Calculated properties

[DFT (PBEsol)] Br3Cl3Cs2Pb2 (P4mm, No. 99): me* = 0.47 m_e
[DFT (PBEsol)] O3W (Pm-3m, No. 221): G_VRH = 130.6 GPa, VRH-averaged elastic modulus E = 333.1 GPa, C11 = 648.5 GPa, C12 = 45.93 GPa, C44 = 68.75 GPa
[DFT-LDA] ordered Ta0.25Nb0.75N (P3m1, No. 156): a = 2.944 Å, c lattice constant = 11.14 Å, mass per unit volume = 10.25 g/cc, average nearest-neighbor distance = 2.181 Å, shortest center-to-vertex distance in the Nb coordination polyhedron = 2.172 Å, largest Nb–ligand distance in the first coordination shell = 2.248 Å
[DFT (PBEsol)] Tl3Al3P3SbAs2 (P31m), at 8 GPa: a = 6.975 Å, c lattice constant = 6.622 Å, mass per unit volume = 6.300 g/cc, average nearest-neighbor distance = 2.390 Å, shortest center-to-vertex distance in the P coordination polyhedron = 2.303 Å, largest P–ligand distance in the first coordination shell = 2.499 Å
[DFT-LDA] cubic Ag2O (remark: doubtful: it includes the strain energy of another functional's geometry): heat of formation = -0.08 eV per atom; vs observed: formation enthalpy = -31 kJ/mol (298 K, Kubaschewski thermochemical tables)
[HSE06 hybrid DFT] ordered W0.5Mo0.5S2, two-dimensional structure, biaxial in-plane strain ε = +0.75%: electron affinity χ = 4.02 eV
[PET-OMat-S (machine-learned potential)] B4Fe2Mo (Immm, No. 71), +1.5% biaxial strain parallel to (100): V/N = 8.5 Å³ per atom; vs observed: unstrained B4Fe2Mo (Immm): volume = 8.47 Å³/atom (diffraction)
[SevenNet-0+D3(BJ) (machine-learned potential)] antiperovskite InNTi3, uniaxial strain ∥ [110]: +2.25%: V/N = 14.4 Å³ per atom